Computed values

beta-Ga2O3 (C2/m); PET-OMat-S (machine-learned potential); V/N: 11.0 Å³ per atom; vs measured: volume = 10.44 Å³/atom (273 K, diffraction)
Ca2HfSnO6 (I4/m); DFT (PBEsol); V/N: 12.7 Å³ per atom
ZrSe3 (P2_1/m); rev-vdW-DF2; V/N: 23.9 Å³ per atom; vs measured: volume = 23.74 Å³/atom (diffraction)
Y2InCu3O6 (C2/m); DFT-LDA; V/N: 14.3 Å³ per atom